Simulation summary

Within r2SCAN meta-GGA, TiNbB4 (P6/mmm) is found to have a DOS(E_F) of 0.23 per eV per atom.
Mg3(BO3)(OH)2F (Pm) was studied in HSE06 hybrid DFT, where its computed E_g (direct) equals 5.87 eV and its computed energy gap including spin-orbit interaction equals 5.81 eV.
Within r2SCAN meta-GGA, K3WN3 (Cmcm) is found to have a cohesive energy with SOC of 4.08 eV per atom.
C20H20CoN6O10 (P-1) was studied in r2SCAN+rVV10, where its formation energy relative to the convex hull equals 295 meV atom⁻¹, its cohesive energy per atom equals 4.93 eV per atom and its mass density equals 1.78 g/cm^3.
IrPtGe (F-43m) was studied in r2SCAN meta-GGA, where its average Bader volume of Ir equals 18.8 Å^3, its average Bader volume of Pt equals 18.8 Å^3 and its average Bader volume of Ge equals 10.4 Å^3.
Within r2SCAN meta-GGA, Ti2NbAuN (P4/mmm) is found to have a worst-axis ρ_0λ of 27.6 ×10⁻¹⁶ Ω m² and a transport spin polarization of -16 %.
Within r2SCAN+U+rVV10, FrVI3 (P6_3/mmc) is found to have an electric field gradient (EFG) V_zz at iodine nuclei of -19.6 ×10²¹ V/m², an EFG asymmetry (I) of 0.61, a magnitude of C_Q(I) of 326 MHz and a position of the highest-frequency peak in the iodine NQR spectrum of 91.9 MHz.
TiWAs4 (Cm) was studied in r2SCAN meta-GGA, where its real relative permittivity (n² − k²) at 633 nm equals 19 and its imaginary permittivity ε″ at 633 nm equals 23.
ErPd2Sn (Fm-3m) was studied in r2SCAN meta-GGA, where its V/N equals 18.8 A^3/atom. In the lab, it shows a volume of 18.67 Å³/atom (diffraction).
Within r2SCAN meta-GGA, La6NiAl2 (P-62m) (remark: metallic, and in good metals electrons carry most of the heat) is found to have a K/μ of 2.10, a v_l of 3.26 km s⁻¹, a transverse acoustic velocity of 1.76 km s⁻¹, an average sound velocity of 1.96 km s⁻¹, a T_D of 189 K and a minimum lattice thermal conductivity κ_min of 0.40 W/m-K.
AgSn4(PO4)6 (P-1) was studied in r2SCAN meta-GGA, where its magnetization M equals 0.03 Bohr magnetons per atom.
Within r2SCAN meta-GGA, NbCuZnIn (Pmmm) is found to have an average Bader volume of Nb of 16.1 Å^3, an average Bader volume of Cu of 15.0 Å^3, an average Bader volume of Zn of 15.0 Å^3 and an average Bader volume of In of 18.5 Å^3.
LaNi4Si (Cmmm) was studied in r2SCAN meta-GGA, where its DOS(E_F) equals 0.64 per eV per atom.
Within GW (G₀W₀@r2SCAN), cubic pyrochlore Bi2Ti2O7 is found to have a computed E_g (direct) of 4.08 eV, a spectral weight of the quasiparticle peak at the VBM of 0.75, a Z factor at the conduction band edge of 0.75, a computed energy gap including spin-orbit interaction of 3.57 eV and a computed minimum vertical band gap in the presence of SOC of 3.57 eV. As measured, Bi2Ti2O7 (Fd-3m) has a band gap of 3.0 eV and a band gap of 2.8 eV (pyrochlore, approximate).
Within r2SCAN meta-GGA, CoNi14Ga (Amm2) is found to have a worst-axis ρ_0λ of 11.3 ×10⁻¹⁶ Ω m² and a transport spin polarization of 60 %.
Within r2SCAN+rVV10, Y2MgBi (P4/mmm) is found to have a DOS(E_F) of 0.15 per eV per atom.
Within r2SCAN+rVV10, ordered KBr0.25Cl0.75 (Cmmm) is found to have a minimum K–Cl interatomic distance of 3.11 Å and a minimum K–Br interatomic distance of 3.21 Å.
Within r2SCAN+rVV10 shifted to the HSE06 gap, SnSO4 (P-1) is found to have a RI (long-wavelength limit) of 1.89, a high-frequency relative permittivity of 3.58, an optical constant n at 589 nm of 1.94, a static electronic birefringence of 0.061, a Δn(589 nm) of 0.074 and an Abbe number of 28.
BaMgB2O5 (P2_1/c) was studied in r2SCAN with spin–orbit coupling, where its r²SCAN bandgap including SOC equals 5.35 eV.
Within r2SCAN meta-GGA, V5MoGe2 (P-4m2) is found to have an optical absorption per unit volume of a small spherical particle in water between 400 and 700 nm of 9.7 μm²/μm³ and an optical absorption per unit volume of a small spherical particle in water between 700 and 1350 nm of 3.3 μm²/μm³.
Within r2SCAN meta-GGA, Ba4GaO (Pmn2_1) is found to have a ΔE_f of -1.06 eV per atom.
Within r2SCAN meta-GGA, RuTaO4 (I41md) is found to have a R(450 nm) of 31 %, a R(550 nm) of 28 %, a R(633 nm) of 23 % and a R(650 nm) of 22 %.
AgHgI2 (P-1) was studied in r2SCAN+rVV10, where its ΔE_f equals -0.28 eV per atom.
Within r2SCAN meta-GGA, Cu2HgSnSe3S (Cm) is found to have a shear modulus of elasticity of 22.2 GPa, a Young's modulus E of 59.5 GPa, a Poisson ratio of 0.34, a mass density of 6.24 g/cm^3, a bulk modulus under hydrostatic loading of 62.5 GPa and a universal anisotropy index A^U of 0.91.
Within r2SCAN meta-GGA, W2RhIr5 (Amm2) (remark: metallic, and in good metals electrons carry most of the heat) is found to have a K/μ of 1.86, a v_l of 5.55 km s⁻¹, a transverse acoustic velocity of 3.10 km s⁻¹, an average sound velocity of 3.45 km s⁻¹, a T_D of 423 K and a minimum lattice thermal conductivity κ_min of 1.1 W/m-K.
TlUCl6 (C2/m) was studied in r2SCAN+U, where its minimum U–Cl interatomic distance equals 2.53 Å and its minimum Tl–Cl interatomic distance equals 3.35 Å.
Within r2SCAN meta-GGA, LiAcSiO4 (Pnma) is found to have an O 2p PDOS per atom integrated over occupied states of 5.0 and an occupied O 2p band center relative to the valence band maximum of -1.88 eV.
HfTi2Ni2 (P4/mbm) was studied in r2SCAN meta-GGA, where its Hf 5d PDOS per atom integrated over occupied states equals 3.2, its normalized first moment of the occupied Hf 5d projected density of states about E_F equals -1.88 eV, its Ti 3d PDOS per atom integrated over occupied states equals 2.9, its normalized first moment of the occupied Ti 3d projected density of states about E_F equals -1.85 eV, its Ni 3d PDOS per atom integrated over occupied states equals 8.8 and its normalized first moment of the occupied Ni 3d projected density of states about E_F equals -2.43 eV.
Sr2PtGa7 (P-4m2) was studied in r2SCAN meta-GGA, where its L* (CIELAB colour) equals 82, its CIE a* equals -3, its b* equals 2 and its C*_ab equals 3.
ZrPt2Al4 (Pnma) was studied in r2SCAN meta-GGA, where its computed band gap equals 0.00 eV.
Within r2SCAN meta-GGA, ZrCoAs2 (P4/nmm) is found to have a maximum sphere-projected spin moment of 1.01 μ_B.
MnTcCl6 (C2) was studied in r2SCAN+U+rVV10 shifted to the HSE06 gap, where its computed excess of the optical onset over the energy gap equals 0.01 eV, its E_onset (direct absorption, α = 10/μm) equals 2.68 eV, its direct contribution to the absorption coefficient at 589 nm equals 0.00 per μm and its maximum theoretical PV efficiency for a 0.5-micrometer-thick absorber (direct absorption only) equals 10.2 %.